Computed values

r2SCAN run on Nb2PtAl3 (space group Cmmm), +1% biaxial strain in the (001) plane finished: unit cell dimension a = 3.671 Å, lattice constant b = 12.39 Å, unit-cell parameter c = 4.231 Å, theoretical density = 7.972 g/cm^3, avg. NN distance rNN = 2.734 Å, distance from platinum to the closest atom in its first coordination shell = 2.709 Å
PBEsol run on Cd5Zn3Se4Te4 (space group R3m, No. 160) finished: ΔHf = -0.45 eV/atom
MACE-MPA-0 (machine-learned potential) run on In-Bi compound In4Bi (space group P-3m1, No. 164), uniaxial ε_[1-100] = +1.6%, ε⊥ = 0 finished: frequency of the lowest Γ-point optical mode (negative values denote imaginary frequencies) = 12.94 1/cm
r2SCAN run on Au4InSn3 (space group Pmm2) finished: ΔHf = -0.18 eV/atom
PET-OMAD-S+D3(BJ) (machine-learned potential) run on BeCd3SeTe3 (space group P3m1, No. 156) finished: average volume per atom = 28.5 Å3/atom
SevenNet-0 (machine-learned potential) run on K2NaH2F (space group Cm, No. 8) finished: highest phonon frequency at q = 0 for the cell used in the calculation = 749.9 1/cm, energy relative to the composition-weighted average of K3H2F and Na3H2F in their P-3m1 forms = 33.54 meV/atom
MACE-MPA-0 (machine-learned potential) run on Mg4SSeTe2 (space group R3m, No. 160) finished: average volume per atom = 29.7 Å3/atom
HSE06 run on Cu2MgI4 (space group I-42m) finished: ΔHf = -0.78 eV/atom
rev-vdW-DF2 run on B2AsN (space group P-4m2), +1.5% biaxial strain in the (001) plane finished: average volume per atom = 9.9 Å3/atom
PBEsol run on Zn7S4TeSe2 (space group Cm) finished: ΔHf = -0.70 eV/atom
WC run on In3Ga (space group Pm-3m), on the lattice of Mg3Ga finished: N(E) within ~0.2 eV of EF = 0.443 states/eV per atom, mean Fermi velocity ⟨vF⟩ = 11.74 10⁵ m/s
PBEsol run on vanadium molybdenum oxide V2MoO8 (space group Cmm2, No. 35), uniaxially strained by -1.5% along [010] finished: average volume per atom = 13.0 Å3/atom [lab value: unstrained V2MoO8 (Cmm2): volume = 13.18 Å³/atom (diffraction)]
HSE06+D3(BJ) run on HfTiSe2Te2 (space group P-3m1, No. 164), uniaxially strained by +1% along [11-20] finished: calculated bandgap = 0.00 eV
PBEsol run on Cu-In compound Cu5In (space group C2/m, No. 12) finished: average volume per atom = 12.9 Å3/atom
PBEsol run on cobalt platinum oxide CoPt3O6 (space group Cmmm, No. 65) (remark: not the ground state) finished: frequency of the lowest Γ-point optical mode (negative values denote imaginary frequencies) = 107.5 1/cm
MACE-MPA-0 (machine-learned potential) run on W-Mo-Ir-Al compound WMoIrAl (space group F-43m, No. 216) finished: Hill shear modulus = 82.40 GPa, Young's modulus E in the Hill approximation = 227.2 GPa, elastic stiffness constant C11 = 402.4 GPa, elastic stiffness constant C12 = 265.9 GPa, elastic stiffness constant C44 = 93.48 GPa, Poisson's ratio from the Hill-averaged bulk and shear moduli = 0.378
r2SCAN+rVV10 run on Tl3TeCl (space group C2/m, No. 12) (remark: without LO-TO splitting) finished: top zone-centre optical mode = 136 1/cm
SOGGA run on ScZrRuPt (space group F-43m), +1% biaxial strain in the (001) plane (remark: without LO-TO splitting) finished: top zone-centre optical mode = 266 1/cm
r2SCAN+D3(BJ) run on niobium telluride Nb3Te2 (space group I4/mmm, No. 139), (001) in-plane biaxial strain of +2% finished: unit cell dimension a = 3.562 Å, unit-cell parameter c = 18.05 Å, theoretical density = 7.741 g/cm^3, avg. NN distance rNN = 2.905 Å, distance from tellurium to the closest atom in its first coordination shell = 2.897 Å, longest Te bond length in the first coordination shell = 2.943 Å
PBEsol run on Nb-Co compound Nb2Co (space group I4/mcm, No. 140), +3% biaxial strain parallel to (110), zero out-of-plane strain (remark: without LO-TO splitting) finished: top zone-centre optical mode = 277 1/cm
HSE06+D3(BJ) run on Ga2SnSi3O11 (space group P1) (remark: doubtful) finished: directionally averaged hole effective mass (harmonic mean) = 5.453 m_0
PET-OMat-S (machine-learned potential) run on ZnGeN2 (space group P63/mmc, No. 194) finished: average volume per atom = 13.8 Å3/atom [lab value: ZnGeN2 (Pna21): volume = 11.40 Å³/atom (diffraction)]
HSE03 run on Ba-Na-Y compound BaNa2Y (space group P4/mmm, No. 123) (remark: doubtful: it relaxed to a cell whose proportions differ from the given one's by over 8%) finished: frequency of the lowest Γ-point optical mode (negative values denote imaginary frequencies) = 43.25 1/cm
MACE-MPA-0 (machine-learned potential) run on LaEr2NC2 (space group P-3m1) finished: bulk modulus B0 = 102 GPa